Computed values

With PBEsol, we obtain for O2 Zr1 [Pca2_1] an average volume per atom of 11 Å^3/atom. Experimentally, it has a volume of 11.28 Å³/atom (diffraction).
With PET-OMAD-S (machine-learned potential), we obtain for ordered Ta0.5Nb0.5Ru [P4/mmm] an average volume per atom of 16 Å^3/atom.
With PET-OMat-S (machine-learned potential), we obtain for θ-Al2O3 [C2/m] an average volume per atom of 10 Å^3/atom. Experimentally, it has a volume of 9.37 Å³/atom (diffraction).
With r²SCAN, we obtain for Hf1 Mo3 N6 Nb2 [P3m1] (+3% [1-100] uniaxial strain) an average volume per atom of 11 Å^3/atom.
Calculations on Pb3Ge13 [P3m1] (at 4 GPa) with PET-OMat-S (machine-learned potential) yield an average volume per atom of 25 Å^3/atom.
Calculations on In7GaTeSe7 [P3m1] with rev-vdW-DF2 yield an average volume per atom of 30 Å^3/atom.
With rev-vdW-DF2, we obtain for Al1 Ge1 N1 Ti1 [P-6m2] an average volume per atom of 16 Å^3/atom.
With PET-OMat-S+D3(BJ) (machine-learned potential), we obtain for Ca1 Cd1 O4 Zn2 [Amm2] (+3% (010) biaxial strain) an average volume per atom of 15 Å^3/atom.
With PET-MAD-S 1.6+D3(BJ) (machine-learned potential), we obtain for ordered Mg0.4Cd0.2Zn0.4Te [Imm2] (-1.5% (010) biaxial strain) an average volume per atom of 31 Å^3/atom.
Calculations on ordered Hf0.25Zr0.75O2 [P-42m] (-3% (110) biaxial strain) with PBEsol yield an average volume per atom of 11 Å^3/atom.
With r²SCAN, we obtain for Hf1 Mo1 Si4 Ti2 [Pmm2] an average volume per atom of 15 Å^3/atom.
With PBEsol, we obtain for CuPt-ordered GaP0.5As0.5 an average volume per atom of 22 Å^3/atom.
With revPBE+D3(BJ), we obtain for Ag2ClBr [R-3m] (-3% biaxial strain in the (0001) plane) an average volume per atom of 22 Å^3/atom.
With LDA, we obtain for ordered Sn0.5Ge0.5Te [R-3m] (+1.2% (0001) biaxial strain) an average volume per atom of 29 Å^3/atom.
With PET-OMat-S+D3(BJ) (machine-learned potential), we obtain for S2 Sb6 Se3 Te4 [Cm] an average volume per atom of 28 Å^3/atom.
With PBEsol, we obtain for Ge1 O6 Si1 Zr1 [P2] an average volume per atom of 18 Å^3/atom.
With PW91, we obtain for cubic LaAlO3 [Pm-3m] (+1.6% [111] uniaxial strain) an average volume per atom of 11 Å^3/atom. Experimentally, unstrained LaAlO3 (Pm-3m) has a volume of 11.11 Å³/atom (diffraction).
Calculations on C1 Ge1 Sn1 Ti1 [P3m1] with r²SCAN yield an average volume per atom of 19 Å^3/atom.
Calculations on Sn2SiGe3 [Cm] with PET-OMat-S (machine-learned potential) yield an average volume per atom of 27 Å^3/atom.
With PBEsol, we obtain for ordered In0.2Ga0.8N [R3m] (+3% (0001) biaxial strain) an average volume per atom of 13 Å^3/atom.
With r²SCAN, we obtain for hexagonal close-packed Pd an average volume per atom of 15 Å^3/atom. Experiment gives Pd (Fm-3m) a volume of 14.71 Å³/atom (diffraction).
With rev-vdW-DF2, we obtain for ordered WSe1.5Te0.5 [P3m1] (-0.5% (0001) biaxial strain) an average volume per atom of 22 Å^3/atom.
Calculations on Cu2ZnSnS4 [I-42m] (+0.5% uniaxial strain along [001]) with MACE-MPA-0 (machine-learned potential) yield an average volume per atom of 20 Å^3/atom. In experiments on unstrained Cu2ZnSnS4 (I-4), the volume is 20.02 Å³/atom (293 K, diffraction).
Calculations on ordered Na0.5Li0.5Ge2O3 [P-3m1] with PBE yield an average volume per atom of 13 Å^3/atom.
Calculations on Co1 Pt1 Si4 [R-3m] with MACE-MPA-0 (machine-learned potential) yield an average volume per atom of 15 Å^3/atom.
Calculations on Ag1 B1 S2 [R3m] with PET-OMat-S (machine-learned potential) yield an average volume per atom of 17 Å^3/atom.
With PW91, we obtain for monoclinic HfO2 (-1% (001) biaxial strain) an average volume per atom of 12 Å^3/atom. Experimentally, unstrained HfO2 (P21/c) has a volume of 11.53 Å³/atom (diffraction).
With PBEsol+U, we obtain for As2 Cd1 Sr1 Zn1 [P3m1] (+3% (0001) biaxial strain) an average volume per atom of 24 Å^3/atom.
With LDA, we obtain for As2 Ga1 In2 Sb1 [P3m1] an average volume per atom of 28 Å^3/atom.
With PET-OMAD-S (machine-learned potential), we obtain for Al2 Ba3 Si2 [Immm] (+1% (010) biaxial strain) an average volume per atom of 31 Å^3/atom. In the lab, unstrained Al2 Ba3 Si2 (Immm) shows a volume of 29.86 Å³/atom (diffraction).
Calculations on B1 Ge2 Sc2 [I4/mmm] with PBE yield an average volume per atom of 19 Å^3/atom.
Calculations on HfZrN2 [P4/mmm] (+0.8% biaxial strain in the (001) plane) with PBE yield an average volume per atom of 12 Å^3/atom.